| crystal | symmetry | system | theory | remark | result | observed |
|---|---|---|---|---|---|---|
| TiRh3 | Pm-3m | Al substituting for Ti, 1 in 8 | HSE06 | doubtful: it includes the strain energy of another functional's geometry | substitution energy 0.6 eV | - |
| mcbirneyite (copper(II) orthovanadate) | - | Al_Cu (4-fold site), site fraction 1/6 | HSE06 | doubtful: a hybrid seldom loses a moment, so this one has probably kept a false state from its start | calculated widest DOS gap near the Fermi level EF 2.062 eV; calculated energy gap between occupied and unoccupied states 0.438 eV; net spin magnetisation per cell 0.000 μ_B; largest single-site spin moment (m_max) 0.754 μ_B | undoped Cu3V2O8 (P-1): band gap 2.18 eV (powder, diffuse reflectance) |
| Fe₁₂CoGe₃ | Pm3̄m, #221 | neutral Co_Ge, 32-site supercell, all Δμ = 0 relative to the elemental phases | r2SCAN | doubtful: it includes the strain energy of another functional's geometry | ΔEf -0.8 eV | - |
| NbMoPt₁₄ | P4/mmm, #123 | neutral Nᵢ, 32-site supercell, all Δμ = 0 relative to the elemental phases | vdW-DF3-opt1 | doubtful: it includes the strain energy of another functional's geometry | ΔEf 2.0 eV | - |
| LaYCu2 | Fm-3m | - | PBEsol | - | lowest optical-branch frequency at the BZ center (negative for an imaginary mode) 67.08 cm^-1 | - |
| MgHg₂Te₃(100) surface | Cmc2₁, #36 | t_film = 13.7 Å | PBEsol | - | E_surf 0.1 J/m² | - |
| PdTe4 | Pmna | - | LDA | - | N(E) within ~0.4 eV of EF 0.514 states/eV per atom | - |
| Hf₂Co₂Zn | Immm, #71 | - | HSE06 | - | N(E) within ~0.2 eV of EF 0.553 states/eV per atom | - |
| Zr₂VTe₄ | C2/m, #12 | - | BEEF-vdW | - | N(E) within ~0.2 eV of EF 0.502 states/eV per atom; DOS spin polarization near EF 6.39 %; largest single-site spin moment (m_max) 2.219 μ_B | - |
| HfNb₂Te₆ | C2/m, #12 | 2D sheet, 1L | r2SCAN+rVV10 | - | cleavage energy 0.3 J/m² | - |
| Si₃CGe₂ | P3m1, #156 | neutral Va_Ge (site 2 of 2), 24-site supercell, all Δμ = 0 relative to the elemental phases | PBEsol | doubtful | ΔEf 1.6 eV | - |
| CdBe2HgTe4 | I-42m | - | WC | - | conduction-band effective mass 0.27 m0 | - |